Calculated properties

formula  symmetry  system  method  computed bandgap energy [eV]  measured
InGaZnO4  R3m  biaxially strained by -3% in the (0001) plane, cell otherwise fixed  vdW-DF3-opt2  1.3  unstrained InGaZnO4 (R-3m): band gap 3.27 eV (powder, optical gap)
Ni5Al3  Cmmm  +2% biaxial strain in the (100) plane, other dimensions held  r2SCAN meta-GGA  0.0  -
Ir2PtCuAl4  C222  -  rVV10  0.0  -
TiMoS4  R3m  uniaxial [1-100] strain of -1.6%  rVV10  0.0  -